First-principles data

When LaCoO3 in R-3c is calculated with AM05, the cell volume per atom is 10.8 A^3/atom. In experiments on LaCoO3 (Pm-3m), the volume is 11.15 Å³/atom (diffraction).

We ran DFT (PBEsol) on GaP in R-3m and found that its isotropic shear modulus μ (Hill approximation) is 52.82 GPa, its VRH-averaged elastic modulus E is 129.4 GPa, its energy difference ΔE with respect to the zincblende phase is 128.4 meV atom⁻¹, its polycrystalline Poisson's ratio ν (Hill average) is 0.225 and its empirically predicted hardness HV is 7.977 GPa. Experimentally, GaP (F-43m) has a shear modulus of 56.5 GPa, a Young's modulus of 140 GPa, a Poisson's ratio of 0.305 (298 K) and a Knoop hardness of 9.45 GPa (25 g load, varies by ±1550 MPa with indenter orientation).

We ran r²SCAN+rVV10 on B6N5As in R32 and found that its electron band mass is 0.66 m₀.

We ran WC on CuS in Fm-3m and found that its density of states N(E) averaged over approximately EF ± 0.2 eV is 0.501 states/eV per atom and its average vF is 7.872 10⁵ m/s.

We ran PET-OMat-S (machine-learned potential) on Pb2Si3 in C2/m (remark: without LO-TO splitting) and found that its highest-frequency Γ mode without LO–TO splitting is 446 1/cm.

We ran DFT (PBEsol) on Ga2InP3 in P3m1 (-2% uniaxial strain along [0001]) and found that its mean transverse strain ε_trans is 0.451 %.

When AlGaSb2 in Cm is calculated with HSE06@PBE, the calculated band gap is 1.23 eV.

When Al2Sc3YN6 in P3m1 (P3m1 order with 8% unlike pairs) is calculated with r2SCAN meta-GGA, the cell volume per atom is 10.9 A^3/atom.

We ran PET-OMat-S (machine-learned potential) on ReSb4 in P-1 (+1% biaxial strain in the (100) plane) and found that its cell volume per atom is 27.5 A^3/atom.

We ran DFT (PBE) on TiVO4 in Cm and found that its calculated band gap is 0.16 eV.

We ran DFT (PBEsol) on Al4NiRu in I4/mmm (-1.5% biaxial strain in the (001) plane) and found that its a is 5.840 angstrom, its unit cell dimension c is 5.449 angstrom, its density is 4.785 g/cm3, its mean NN distance is 2.473 angstrom, its shortest Ni–neighbor distance in the first coordination shell is 2.473 angstrom and its longest Ni–neighbour distance in the first coordination sphere is 2.724 angstrom.

When HgVLu in Fmm2 (-3% biaxial strain in the (010) plane) is calculated with r2SCAN meta-GGA, the maximum local spin moment is 2.635 Bohr magnetons.